Simulation summary

Crystal; Symmetry; Case; lab value; Method; Remark; Result
C3IN; P21/m; constrained to the C3BrN lattice; -; r2SCAN+D4+SOC; -; theoretical min. direct gap 3.083 eV
InSr2NaI6; R3; -; -; PBEsol; -; volume 43.3 A^3/atom
PbBaBO3Br; P3; -; -; optB88-vdW; -; volume 22.3 A^3/atom
VSe; P-6m2; -; VSe (P63/mmc): volume = 16.59 Å³/atom (diffraction); LDA; -; volume 14.6 A^3/atom
GaKC2O6; R-3; -; -; SevenNet-0 (machine-learned potential); -; "VRH shear modulus G 26.57 GPa; isotropic Young's modulus in the Voigt–Reuss–Hill (VRH) scheme 67.71 GPa; C11 139.1 GPa; C12 36.65 GPa; C13 29.18 GPa; C33 46.77 GPa"
rhombohedral BFO; R3c; +2% equibiaxial strain in (10-10); unstrained BiFeO3 (R3c): volume = 12.36 Å³/atom (296 K, diffraction); PET-OMat-S (machine-learned potential); -; volume 13.3 A^3/atom
NaLuS2 (sodium lutetium sulfide); R-3m; (0001) in-plane biaxial strain of +3%, no out-of-plane cell relaxation; -; HSE06; -; theoretical band gap 3.52 eV
AlGa2PSb2; P3m1; -; -; LDA; -; theoretical band gap 0.00 eV
BiTl2Ag3O6; C2/m; -; -; HSE06; -; volume 16.9 A^3/atom
AlPtTiLi; F-43m; -; -; MS-B86bl; -; volume 14.3 A^3/atom
AlN (aluminum nitride); Fm-3m; +1.6% uniaxial deformation along [111]; AlN (F-43m): smallest direct gap = 5.93 eV (film, spectroscopic ellipsometry); HSE06; -; theoretical min. direct gap 6.989 eV
Pb4S7O; P1; -; -; PBEsol; doubtful: the cell and its end members may not have kept one structure; PbO2–PbS2 mixing energy (Pbcn endmembers as reference) 4.001 meV atom⁻¹
Al2La2O2Se3S; Pmc21; -; -; r2SCAN+D3(BJ); without LO-TO splitting; highest Γ-point phonon frequency 817 cm^-1
Si2ClF5; I4mm; -; -; HSE06; -; theoretical band gap 5.40 eV
Mg3BeSeTe3; Cm; -; -; r2SCAN; -; average distance d_avg from Te to the 4 nearest atoms 2.711 Å
Co2SrP2; P3221; constrained to the SrIr2P2 lattice; -; PBEsol; -; min. optical phonon freq. at Γ (imag. as negative) 94.25 cm^-1
Sc2Ca2Si2O; I4/mmm; -; -; r2SCAN; -; volume 20.5 A^3/atom
SnIn2Se; I-42d; -; -; M06-SX; -; theoretical min. direct gap 0.211 eV
Nb2VMo; P4/mmm; -; -; mBEEF; -; "electronic density of states near the Fermi level (within about 0.2 eV) 1.141 states/eV per atom; mean Fermi speed 4.755 10⁵ m/s"
PtPdLa2; Amm2; -; -; PBEsol; -; "Poisson's ratio from the Hill-averaged bulk and shear moduli 0.382; longitudinal sound speed in the polycrystalline material 3.394 km/s; transverse wave speed cT in a polycrystalline solid 1.484 km/s; θD from elastic constants 171.9 K"
ZnSnSe2; P63mc; -; -; r2SCAN+rVV10; -; min. optical phonon freq. at Γ (imag. as negative) 23.81 cm^-1
RhScLiSb; F-43m; -; -; HSE06; -; formation energy from the elements -1.07 eV atom⁻¹
Ga3B2P5; Imm2; -; -; PET-MAD-S 1.6+D3(BJ) (machine-learned potential); without LO-TO splitting; highest Γ-point phonon frequency 694 cm^-1
hexagonal hafnium diboride; -; -; -; v2-sregTM; -; electronic density of states near the Fermi level (within about 0.4 eV) 0.095 states/eV per atom
Ga3RhSr; I4mm; -; -; HSE06; without LO-TO splitting; highest Γ-point phonon frequency 218 cm^-1
Fe6TlGe; P4/mmm; -; -; HISS; doubtful: it relaxed to a cell whose proportions differ from the given one's by over 8%; theoretical band gap 0.00 eV
Al2AsSb; I-42d; -; -; PBEsol; -; K0 62 GPa
CuSrSeF; P4/nmm; -1% uniaxial deformation along [110]; CuSrSeF (P4/nmm): band gap = 2.8 eV (film, UV-vis-NIR optical transmission); HISS; -; "theoretical min. direct gap 2.963 eV; ΔE vs. the undeformed cell 0.386 meV atom⁻¹; applied uniaxial stress (σ > 0 for tension) -0.680 GPa"
HfAgYS4; Imma; -; -; GW (G₀W₀@r2SCAN); -; theoretical band gap 1.76 eV
SnCoLa3; Pm-3m; -; -; LDA; -; theoretical band gap 0.00 eV
LuScTi4Co6; I4/mmm; -; -; LDA; doubtful: it includes the strain energy of another functional's geometry; formation energy from the elements -0.38 eV atom⁻¹
SnGeSeTe; P4mm; at 3 GPa; -; PBEsol; without LO-TO splitting; highest Γ-point phonon frequency 157 cm^-1